Simulation summary

## ferrous sulfide (space group No. 69)
r2SCAN results
incompressibility: 45 GPa
experiment: FeS (P-62c): bulk modulus 73 GPa (300 K, compression data)

## cobalt monoxide (space group No. 136)
r2SCAN+U results
incompressibility: 135 GPa
experiment: CoO (Fm-3m): bulk modulus 190.5 GPa (298 K)